DFT results

Formula & Space group & System & Method & Remark & Result & measured \\
\hline
CoNi2Fe3 & P3m1 & - & EAM (force field) & - & volume 11 A^3/atom & - \\
trigonal Ti$_{2}$SSe$_{3}$ & P3m1, trigonal & - & PBE+D3(BJ) & - & near-Fermi-level density of states (DOS, window half-width ≈ 0.2 eV) 0.294 states/eV per atom; polycrystalline shear modulus in the Voigt-Reuss-Hill approximation 31.60 GPa; polycrystalline Young's modulus (Hill) 76.26 GPa; elastic stiffness c11 124.5 GPa; elastic stiffness c12 26.97 GPa; elastic stiffness c13 15.33 GPa & - \\
C11b NbSi$_{2}$ & I4/mmm, tetragonal & - & LDA & - & calculated electronic band gap 0.0 eV & NbSi2 (P6222): band gap 0 eV (a metal, no gap) \\
Sr4Bi3 & I-43d & +2.4% uniaxial strain along [111] & PET-MAD-S 1.6 (machine-learned potential) & - & energy difference ΔE with respect to the unstrained lattice 1.775 meV atom⁻¹; uniaxial stress (tension positive) 0.656 GPa & - \\
orthorhombic Na$_{4}$Au$_{2}$SbAs & Amm2, orthorhombic & -0.75% (100) biaxial strain & PBE & doubtful & electron band mass 0.13 m0 & - \\
Pb3ZrHf2O9 & P4/mmm & at 10 GPa & LDA & - & volume 13 A^3/atom & - \\
HfZrO4 & Pc & -2.4% biaxial strain in the (001) plane, other dimensions held & PBEsol & - & energy difference ΔE with respect to the unstrained lattice 21.18 meV atom⁻¹; mean in-plane stress (negative in compression) -12.40 GPa & - \\
AgSnN & P63mc & on the lattice of NaSnN & r²SCAN & - & mean nearest-neighbour distance 2.391 Å; average Ag-site bond length (3 nearest neighbors) 2.849 Å & - \\
cubic BiSb (bismuth antimonide) & Fm$\bar{3}$m, cubic & - & AM05 & - & calculated electronic band gap 0.0 eV & - \\
3R-InSe & - & - & vdW-DF2 & - & volume 34 A^3/atom & - \\
tetragonal Al$_{5}$PAs$_{4}$ & I$\bar{4}$, tetragonal & -4.5% (001) biaxial strain & PET-OMat-S+D3(BJ) (machine-learned potential) & - & energy difference ΔE with respect to the unstrained lattice 34.11 meV atom⁻¹; mean in-plane stress (negative in compression) -5.791 GPa & - \\
hexagonal BaCuP (barium copper phosphide) & P6$_{3}$/mmc, hexagonal & - & RPBE+D3+SOC & - & near-Fermi-level density of states (DOS, window half-width ≈ 0.2 eV) 0.139 states/eV per atom & - \\
tetragonal LaCuOS & P4/nmm, tetragonal & +1.5% biaxial strain in (110), no Poisson relaxation & PET-OMat-S (machine-learned potential) & - & energy difference ΔE with respect to the unstrained lattice 4.196 meV atom⁻¹; mean in-plane stress (negative in compression) 2.556 GPa & - \\
orthorhombic Cd$_{2}$ZnS$_{2}$Se & Imm2, orthorhombic & +1% axial strain in the [100] direction & PBEsol & - & cell parameter a 4.110 Å; lattice constant b 12.16 Å; c 5.754 Å; mass per unit volume 5.003 g/cm^3; mean nearest-neighbour distance 2.412 Å; smallest first-neighbour distance of zinc 2.319 Å & - \\
trigonal Hf$_{2}$N$_{2}$Se & P$\bar{3}$m1, trigonal & - & SevenNet-0 (machine-learned potential) & - & K$_{0}$ 165 GPa & - \\
monoclinic LiFeS$_{2}$ (lithium iron sulfide) & C2/m, monoclinic & - & PBE & doubtful: it includes the strain energy of another functional's geometry & E$_{form}$ -0.7 eV atom⁻¹ & - \\
monoclinic Fe$_{3}$NiSb$_{3}$As$_{5}$ & Pm, monoclinic & - & PBE & - & volume 17 A^3/atom & - \\
monoclinic TaNbO$_{5}$ (tantalum niobium oxide) & P2/m, monoclinic & uniaxially strained by -2.25% along [010], zero transverse strain & PBEsol & - & mean nearest-neighbour distance 1.856 Å; smallest first-neighbour distance of oxygen 1.809 Å; maximum first-shell O–neighbour separation r$_{max}$ 1.918 Å & - \\
hexagonal Cr-Ir-Pd compound Cr$_{6}$IrPd & P$\bar{6}$m2, hexagonal & - & SevenNet-l3i5 (machine-learned potential) & without LO-TO splitting & highest Γ-point phonon frequency 299 cm⁻¹ & - \\
orthorhombic BaFe$_{2}$OS$_{2}$ & Pmmn, orthorhombic & - & LDA & - & near-Fermi-level density of states (DOS, window half-width ≈ 0.4 eV) 0.941 states/eV per atom; spin polarisation near the Fermi level -17.81 %; maximum spin magnetic moment on a single atom 2.936 μB & ordered moment 3.17 μB (for Fe, 1.8 K, neutron powder diffraction) \\
SC16 GaAs & Pa$\bar{3}$, cubic & at p = 1.5 GPa & GFN1-xTB (tight binding) & - & volume 22 A^3/atom & GaAs (F-43m) at ambient pressure: volume 22.59 Å³/atom (diffraction) \\
tetragonal LaYAl$_{2}$O$_{6}$ (lanthanum yttrium aluminum oxide) & I$\bar{4}$2m, tetragonal & -4.5% axial strain in the [001] direction & PBEsol & - & energy difference ΔE with respect to the unstrained lattice 22.73 meV atom⁻¹; uniaxial stress (tension positive) -15.98 GPa & - \\
Li8TiGeO8 & Amm2 & - & rigid-ion Morse (force field) & - & volume 10 A^3/atom & - \\
hexagonal MgZn$_{2}$O$_{3}$ (magnesium zinc oxide) & P6$_{3}$mc, hexagonal & - & HSE06@PBE & - & calculated E$_{g}$ (direct) 3.076 eV & MgZn2O3 (alloy, P63mc): band gap 3.99 eV (film, optical transmission) \\